Simulation summary

[PBEsol] CoFe(1 1 0) surface (space group Pm-3m), film 6.0 angstroms in thickness: electronic density of states near the Fermi level (within about 0.2 eV) = 0.742 states/eV per atom, spin polarization P close to the Fermi level = -57.86 %, maximum atom-resolved spin moment = 2.812 μB
[PBE] Sr2HfSnO6 (space group I4/m): a = 5.769 Å, lattice parameter c = 8.303 Å
[LDA] wurtzite indium nitride(11-20) surface, film 7.0 angstroms in thickness: conduction band minimum below the vacuum level = 5.11 eV [experiment: InN (P63mc): electron affinity = 5.7 eV]
[rSCAN] chalcopyrite beryllium silicon nitride(1 1 0) surface, film 7.2 angstroms in thickness (remark: doubtful: it includes the strain energy of another functional's geometry): surface energy σ = 2.68 J/m^2
[PBE+rVV10L] Sc2PBr3 (space group P4/mmm) (remark: doubtful: it includes the strain energy of another functional's geometry): enthalpy of formation = -1.41 eV/atom
[r2SCAN] cubic barium chloride(1 1 1) surface (space group Fm-3m), film 12.8 angstroms in thickness: calculated energy gap = 6.10 eV
[PBE] rock salt zirconium nitride(0 0 1) surface (space group Fm-3m), film 11.5 angstroms in thickness: WF = 2.31 eV [experiment: ZrN (Fm-3m): work function = 3.9 eV]
[MACE-MPA-0+D3(BJ) (machine-learned potential)] SiGeN2O (space group P21): V/N = 12.9 Å³ per atom
[LDA] rutile vanadium dioxide (space group P42/mnm) (remark: doubtful: it includes the strain energy of another functional's geometry): enthalpy of formation = -2.80 eV/atom [experiment: formation enthalpy = -713 kJ/mol (tetragonal)]
[r2SCAN+rVV10] HgP4 (space group P21/c): calculated energy gap = 0.71 eV
[SevenNet-l3i5 (machine-learned potential)] Au8PbGe3 (space group P-4m2): V/N = 21.2 Å³ per atom
[LDA] PbS, (001) film, about 15 Å thick, with Sn for the outermost Pb: average distance from each atom to its closest neighbor = 2.740 Å, thickness between the outermost atoms = 11.41 Å, d_NN between a substituted site and the rest of the film = 2.658 Å
[r2SCAN] iron monoboride (FeB), (010) film, about 7 Å thick, with cobalt in place of the outermost iron: calculated energy gap = 0.00 eV
[TPSS] YScAl4N6 (space group Cm): m_e* = 0.74 m_e
[ADP (force field)] TaCu(11-20) surface (space group R-3m), film 5.6 angstroms in thickness: surface energy σ = 2.23 J/m^2
[LDA] copper (Cu) (space group Fm-3m): V/N = 10.9 Å³ per atom [experiment: volume = 11.81 Å³/atom (diffraction)]
[PBEsol] Nb3Mo4 (space group C2/m): a = 18.25 Å, unit-cell edge length b = 4.499 Å, lattice parameter c = 2.766 Å, density = 9.740 g/cm³, average distance from each atom to its closest neighbor = 2.729 Å, β (conventional cell) = 95.89 °
[r2SCAN+rVV10] Nb2O5 (space group Pbam), neutral F interstitial, 28-atom cell: calculated widest gap in the density of states around E_F = 1.756 eV, calculated E_LUMO − E_HOMO = 1.756 eV [experiment: undoped Nb2O5 (phase not stated): band gap = 3.4 eV (approximate)]
[LDA] In2AlPAs2(0 1 0) surface (space group Cm), film 6.2 angstroms in thickness: conduction band minimum below the vacuum level = 4.98 eV
[vdW-DF-C09] HfNbTi2O8 (space group Cmm2), neutral V_O (site 1 of 4), 24 atoms per supercell (remark: doubtful): electronic density of states near the Fermi level (within about 0.4 eV) = 0.371 states/eV per atom, spin polarization P close to the Fermi level = 34.10 %
[rev-vdW-DF2] HfSSe (space group P2/m), sheet, 2L: ionisation energy = 5.91 eV
[PBE] Hg3Zn5S8 (space group P3m1), Tl_Hg (site 3 of 3), on 1 of 9 sublattice sites: a = 3.979 Å, lattice parameter c = 26.54 Å, mean distance between the dopant and its 4 nearest neighbours = 2.697 Å, change in average atomic volume = 0.847 %
[PBE] GeSb2Se2Te2, P substituting for Te (3-fold site) in a sheet, 1 in 8: a = 4.103 Å, thickness between the outermost atoms = 10.87 Å, mean distance between the dopant and its 3 nearest neighbours = 2.467 Å, relative change in area per atom = -1.894 %
[LDA] WTaTe4 (space group P-6m2), neutral V_W, 24-atom supercell, referenced to the pure elements (remark: doubtful: it includes the strain energy of another functional's geometry): formation enthalpy = 2.26 eV